DFT results

According to HSE12s, a freestanding sheet of Hf₂S₆Sn (P-31m, no. 162) (2-layer-thick film) has a calculated E_gap of 1.65 eV. At the HSE06+D3(BJ) level, P substituting for Se (site 4 of 4) in ZrSnSe4 (Cmc21) (1 in 24) shows a calculated max. energy gap near EF of 0.763 eV and a calculated gap between the highest occupied and lowest unoccupied levels of 0.000 eV. At the GGA-PBEsol level, Ag₅Pt₄(100) (I4/mmm, no. 139) (8.5 Å thin film) shows a surface formation energy of 1.58 J/m2. According to HSE, a neutral Gd-on-Mn antisite in GdGe₂MnO₇ (Cmme, no. 67) (cell size N_atoms = 44) has a calculated max. energy gap near EF of 3.656 eV, a calculated gap between the highest occupied and lowest unoccupied levels of 3.656 eV, a total spin moment ms of the cell of 47 Bohr magnetons and a maximum local spin moment of 6.943 Bohr magnetons. According to HSE, a neutral Ac vacancy defect in a sheet of AcBrFI (cell size N_atoms = 36) has a calculated max. energy gap near EF of 2.240 eV, a calculated gap between the highest occupied and lowest unoccupied levels of 1.505 eV, a total spin moment ms of the cell of 1 Bohr magnetons and a maximum local spin moment of 0.466 Bohr magnetons. At the SCAN+rVV10 level, a freestanding sheet of Te₆Ti₂Zr (P-31m, no. 162) (2-layer-thick film) shows an electronic DOS in a window of about ±0.2 eV centered on the Fermi energy of 0.381 states/eV per atom. At the r²SCAN level, a Pd dopant on an Au site in Au₂In (I4/mmm, no. 139) (1 out of 18) shows an electronic DOS in a window of about ±0.4 eV centered on the Fermi energy of 0.312 states/eV per atom. At the rVV10 level, ordered W₀.₈Mo₀.₂S₁.₄Se₀.₆ (Cm, no. 8) shows a calculated E_gap of 0.94 eV. According to r²SCAN, InSe₄Y₅ (I4/m, no. 87) has an electronic DOS in a window of about ±0.2 eV centered on the Fermi energy of 0.347 states/eV per atom. According to DFT-LDA, a neutral Cl vacancy defect in ClO₃Tl (R3m, no. 160) (cell size N_atoms = 35) (remark: doubtful: the cell's symmetry or starting geometry may have kept it from a lower structure) has a maximum local spin moment of 0.321 Bohr magnetons. According to HSE, AgPdSn₄(101) (P4/mmm, no. 123) (3.8 Å thin film) (remark: doubtful: it includes the strain energy of another functional's geometry) has a surface formation energy of 0.50 J/m2. According to mBEEF, Rh₄Ru (I4/m, no. 87) has an electronic DOS in a window of about ±0.2 eV centered on the Fermi energy of 1.141 states/eV per atom. According to PET-OMat-S (machine-learned potential), In₃Ti₂(110) (P4/m, no. 83) (9.5 Å thin film) has a surface formation energy of 1.07 J/m2. According to TM, a neutral Zr vacancy defect in NbO₄Zr (C2/m, no. 12) (cell size N_atoms = 36) has a calculated max. energy gap near EF of 2.603 eV and a calculated gap between the highest occupied and lowest unoccupied levels of 0.702 eV. At the HSE level, a neutral Ca vacancy defect in AgCaLaMg (P4mm, no. 99) (vs. pure elements, 32 atoms/cell) (remark: doubtful: it includes the strain energy of another functional's geometry) shows a formation energy E_f of 1.08 eV. At the r²SCAN level, Co₂Ni₄Pt₃(001) (C2/m, no. 12) (11.1 Å thin film) shows a ⟨dNN⟩ of 2.501 Å, an extent of the slab's atomic coordinates along the surface normal of 9.399 Å and a minimum atomic pair distance r_min of 2.457 Å. According to r²SCAN, MgRh₄Se₈(001) (F-43m, no. 216) (10.4 Å thin film) has a ⟨dNN⟩ of 2.440 Å, an extent of the slab's atomic coordinates along the surface normal of 8.335 Å and a minimum atomic pair distance r_min of 2.335 Å. At the MS0 level, a P dopant on a N site (site 2 of 3) in Cr₃N₂ (C2/m, no. 12) (1 out of 18) (remark: doubtful: the run may have ended in a false, metastable or unconverged electronic or spin state) shows an electronic DOS in a window of about ±0.4 eV centered on the Fermi energy of 0.428 states/eV per atom, a DOS spin polarization near EF of -0.52 % and a total spin moment ms of the cell of 32.69 Bohr magnetons. At the r²SCAN+D3(BJ)-ATM level, a neutral Ag-on-Rh antisite in AgF₄Rh (P2₁/c, no. 14) (vs. pure elements, 24 atoms/cell) shows a formation energy E_f of 1.52 eV. At the MS0 level, a Zn dopant on a Pt site in La₂Pt₂Sc (P4/mbm, no. 127) (1 out of 12) (remark: doubtful: it includes the strain energy of another functional's geometry) shows an energy of substitution of 1.92 eV. According to TASK, ordered PbS₀.₅Se₀.₅ (Pm, no. 6) has a calculated max. energy gap near EF of 1.256 eV and a calculated gap between the highest occupied and lowest unoccupied levels of 1.256 eV. When PbS0.5Se0.5 (alloy, Fm-3m) is measured, the band gap is 0.33 eV (300 K). At the r²SCAN+SOC level, As substituting for Te in AgInSeTe (R3m) (1 in 7) shows an electronic DOS in a window of about ±0.4 eV centered on the Fermi energy of 0.245 states/eV per atom. At the PET-MAD-S 1.6 (machine-learned potential) level, a Zn dopant on an Al site (13-fold site) in Al₁₆Ir₇Ti₆ (Fm-3m, no. 225) (1 out of 16) shows an energy of substitution of 0.94 eV. At the WC level, ordered Mg₀.₂₅Zn₀.₇₅S₀.₅Se₀.₅ (Pm, no. 6) shows a heat of formation of -0.90 eV atom⁻¹.